| formula | symmetry | system | theory | remark | result | observed |
|---|---|---|---|---|---|---|
| Cd3Zn3S5Se | Pmm2 | - | DFT (PBEsol) | - | longest center-to-vertex distance in the Se coordination polyhedron 2.692 Å | - |
| As1 F1 Hg2 | R-3m | under 10 GPa pressure | DFT-LDA | - | density of states N(E) averaged over approximately E_F ± 0.2 eV 0.270 states/eV per atom; average Fermi velocity 6.538 10⁵ m/s | - |
| L10 FePd | P4/mmm | under 10 GPa pressure | DFT (r2SCAN) | - | mean atomic volume 13.1 Å3/atom | - |
| O4 Sn1 Zn3 | P3m1 | - | AM05 | without LO-TO splitting | ω_max(Γ) 546 cm⁻¹ | - |
| B2 AuZn | Pm-3m | - | DFT (PBE) | - | mass per unit volume 13.53 g/cm^3; average nearest-neighbour interatomic distance 2.755 Å; unit cell dimension a 3.182 Å; mean Au-site bond distance (CN = 8) 2.755 Å | a = 3.19 Å (diffraction) |
| CdZn3S2Se2 | P3m1 | at 6 GPa | PET-OMAD-S (machine-learned potential) | - | mean atomic volume 20.4 Å3/atom | - |
| In1 Na1 Y2 Zn8 | Pmm2 | - | DFT (PBE) | - | mass per unit volume 5.952 g/cm^3; average nearest-neighbour interatomic distance 2.732 Å; unit cell dimension a 4.460 Å; b-axis lattice constant 6.833 Å; c lattice constant 7.679 Å; mean Na-site bond distance (CN = 14) 3.162 Å | - |
| Co1 Ni1 | R-3m | - | DFT (r2SCAN) | - | density of states N(E) averaged over approximately E_F ± 0.2 eV 1.006 states/eV per atom; average Fermi velocity 3.788 10⁵ m/s; spin polarization near E_F -73.76 %; largest single-site spin moment (m_max) 1.875 μB | Co1 Ni1 (Fm-3m): ordered moment 1.8 μB (for Co, neutron diffraction) |
| Hf1 O2 | C2/m | - | DFT (r2SCAN) | - | ΔH_f -3.85 eV/atom | Hf1 O2 (phase not stated): formation enthalpy -1094 kJ/mol, or -3.78 eV/atom |
| Sc3Ga2N5 | C2/m | - | hybrid DFT (HSE06) | - | computed band gap 2.29 eV | - |
| LuFe2O4 | C2/m | +2% biaxial strain in the (001) plane | DFT (r2SCAN) | - | magnetic moment per atom 0.00 μ_B/atom | unstrained LuFe2O4 (R-3m): net moment 0.414 μB/atom (a saturated moment, from the magnetisation) |
| Na3As-type Na3Sb | - | biaxial ε_∥ = -1.5%, (0001) plane | PBE+D3(BJ) | - | E_strained − E_unstrained 2.627 meV atom⁻¹; mean in-plane stress σ_∥ (positive = tensile) -1.041 GPa | - |
| ordered GaSe0.25S0.75 | P3m1 | - | PBE+D3(BJ) | - | reciprocal of the direction-averaged inverse hole effective mass 0.349 m0 | - |
| ordered Sn0.5Ge0.5S | Pmn21 | - | hybrid DFT (HSE06) | - | computed band gap 1.27 eV | - |
| As1 Mg2 Rb1 Se1 | I-4m2 | - | PBEsol+D3 | without LO-TO splitting | ω_max(Γ) 325 cm⁻¹ | - |
| TiSiN2O | Cc | - | DFT (r2SCAN) | - | computed minimum direct band gap 2.840 eV | - |
| C1 Cd2 K4 S2 | P4/mmm | - | DFT (PBE) | - | mean atomic volume 27.8 Å3/atom | - |
| Ag2Cu3AuSn2 | Pm | - | PW91+SOC | - | density of states N(E) averaged over approximately E_F ± 0.2 eV 0.267 states/eV per atom | - |
| Pb9 Si7 | Cm | - | DFT (r2SCAN) | - | density of states N(E) averaged over approximately E_F ± 0.4 eV 0.172 states/eV per atom | - |
| Hf1 Ni1 Si4 Ti2 | Pm | under 20 GPa pressure | DFT (PBEsol) | - | unit cell dimension a 4.916 Å; b-axis lattice constant 3.832 Å; c lattice constant 5.685 Å; mass per unit volume 7.116 g/cm^3; average nearest-neighbour interatomic distance 2.396 Å; shortest Ti nearest-neighbour distance 2.491 Å | - |
| Al4 As2 P1 Sb1 | Pm | under uniaxial strain of +0.8% in the [001] direction | DFT (PBEsol) | - | E_strained − E_unstrained 0.472 meV atom⁻¹; tension-positive uniaxial stress 0.811 GPa | - |
| Al1 Ga3 N1 P3 | R3m | - | DFT (PBEsol) | - | ΔH_f -0.39 eV/atom | - |
| S2 W1 | - | 2D sheet | MACE-MPA-0+D3(BJ) (machine-learned potential) | - | softest optical mode frequency at q = 0 (negative if unstable) 267.6 cm⁻¹ | - |
| Al2 Cu1 Rh1 | P4mm | biaxial ε_∥ = +2%, (001) plane | BLYP | - | density of states N(E) averaged over approximately E_F ± 0.2 eV 0.464 states/eV per atom; average Fermi velocity 5.111 10⁵ m/s; E_strained − E_unstrained 6.244 meV atom⁻¹; mean in-plane stress σ_∥ (positive = tensile) 3.304 GPa | - |
| Sn1 Ti3 | Pm-3m | - | DFT (PBE) | - | bulk modulus B 114 GPa | - |
| WMoSSe3 | P3m1 | +1.6% uniaxial strain along [11-20] | PBE+D3(BJ) | - | E_strained − E_unstrained 2.750 meV atom⁻¹; tension-positive uniaxial stress 2.907 GPa | - |
| ordered In1.5Al0.5O3 | Cm | - | HSE06@PBE | - | computed band gap 2.38 eV | - |
| La1 O3 Y1 | P-3m1 | biaxial ε_∥ = +0.8%, (0001) plane | r2SCAN+D3(BJ) | - | reciprocal of the direction-averaged inverse hole effective mass 9.131 m0 | - |
| ordered Sn0.625Ge0.375 | P-43m | - | DFT (PBEsol) | - | isotropic shear modulus μ (Hill approximation) 27.31 GPa; Hill-averaged Young's modulus 69.10 GPa; elastic stiffness constant C11 75.18 GPa; elastic stiffness constant C12 35.91 GPa; elastic stiffness constant C44 34.07 GPa; isotropic Poisson ratio (VRH) 0.265 | - |
| zinc-blende AlP | F-43m | +3% biaxial strain in the (111) plane, other dimensions held | vdW-DF2 | - | E_strained − E_unstrained 21.48 meV atom⁻¹; mean in-plane stress σ_∥ (positive = tensile) 4.886 GPa | - |
| Co3 Fe2 Ni1 | P3m1 | - | EAM (force field) | without LO-TO splitting | ω_max(Γ) 303 cm⁻¹ | - |
| Gd1 Mn6 Sn6 | P6/mmm | - | PBE+U | - | largest single-site spin moment (m_max) 7.090 μB | ordered moment 6.5 μB (for Gd, quoted experimental value) |